Computed values

GGA-PBE predicts that LaAgO2 (No. 166) (remark: doubtful) has a m_h* (harmonic average over directions) of 2.304 m₀.

GGA-PBE gives BiIn3O6 (No. 146) (+1.2% isotropic strain within the (11-20) plane) (remark: doubtful) a m_h* (harmonic average over directions) of 2.523 m₀.

LDA predicts that Na3LiS4 (P-3m1) (+2.4% biaxial strain in the (0001) plane) has a perpendicular strain ε_⊥ along the (0001) normal of -0.813 %.

GGA-PBEsol gives B4 magnesium oxide (under an applied pressure of 1.5 GPa) a m_h* (harmonic average over directions) of 0.842 m₀.

PBE+D3(BJ) predicts that wurtzite AlN (P63mc) has a volume of 10.5 Å³/atom. In experiments on it, the volume is 10.43 Å³/atom (diffraction).

GGA-PBE gives Al2B2N3As (No. 25) a calculated E_g of 1.09 eV.

GGA-PBE predicts that Ag2AlGaS4 (No. 82) has a K_0 of 62 GPa.

GGA-PBEsol predicts that FeSi-type ruthenium monosilicide has a volume of 13.1 Å³/atom.

optB88-vdW predicts that Y3TaO7 (No. 63) (under an applied pressure of 8 GPa) (remark: doubtful) has an average electron effective mass of 0.93 m₀.

r²SCAN predicts that SnHfSi2O8 (No. 44) (-0.8% isotropic strain within the (001) plane) has a m_h* (harmonic average over directions) of 1.563 m₀, a strain energy of 1.819 meV per atom and an average in-plane stress (tensile positive) of -3.217 GPa.

AM05 predicts that body-centered cubic gold has a ⟨v_F⟩ of 14.25 10⁵ m/s, a second-order elastic constant C11 of 155.2 GPa, a second-order elastic constant C12 of 156.9 GPa and a second-order elastic constant C44 of 75.73 GPa.

GGA-PBE gives Na2ReMoO6 (R-3) a ΔH_f of -1.87 eV/atom.

PBE+D3(BJ) gives Na2BiSbO6 (R3) (+1% biaxial strain in the (0001) plane, other dimensions held) (remark: doubtful) a m_h* (harmonic average over directions) of 5.593 m₀.

rSCAN gives SrAl4O7 (strontium dialuminate) (No. 15) (-3.6% strain along [100], no Poisson relaxation) a calculated E_g (direct) of 4.621 eV. Measurements on SrAl4O7 (C2/c) find an optical gap of 5.11 eV (powder, doped with 15% Dy3+, combustion synthesis, UV absorption).

PET-MAD-S 1.6 (machine-learned potential) predicts that Ga3PAs2 (No. 156) (+0.5% isotropic strain within the (0001) plane) (remark: without LO-TO splitting) has an ω_max(Γ) of 347 1/cm.

LDA gives a nanosheet of Bi2Te3 (bismuth telluride) (in-plane strain: +0.75%, biaxial) (remark: without LO-TO splitting) an ω_max(Γ) of 150 1/cm.

GGA-PBE gives InGaSeTe (No. 132) a crystal density of 5.627 g cm⁻³, an average nearest-neighbor distance of 2.756 Å, an a-axis length of 8.373 Å and a cell parameter along the c axis of 6.586 Å.

SevenNet-0 (machine-learned potential) predicts that Li2CdSnS4 (No. 31) has a volume of 23.5 Å³/atom. Measurements on Li2CdSnS4 (Pmn21) find a volume of 22.48 Å³/atom (296 K, diffraction).

RPBE predicts that a nanosheet of Ga2SeS (in-plane strain: -1%, biaxial) has an average electron effective mass of 0.20 m₀.

HSE06@PBE predicts that Zr4SSe7 (Pm) has a calculated E_g (direct) of 1.233 eV.

MACE-MPA-0 (machine-learned potential) predicts that GdScFe4 (No. 216) (remark: not the ground state) has a K_0 of 106 GPa.

WC gives AuInSn (No. 8) a DOS within ~0.2 eV of E_F of 0.418 states/eV per atom.

HSE06@PBE gives GaAlAsSb (R3m) (+0.8% biaxial strain in the (0001) plane) a calculated E_g of 0.80 eV.

GFN1-xTB (tight binding) gives NbWS4 (No. 8) (+1% isotropic strain within the (100) plane) a volume of 16.6 Å³/atom.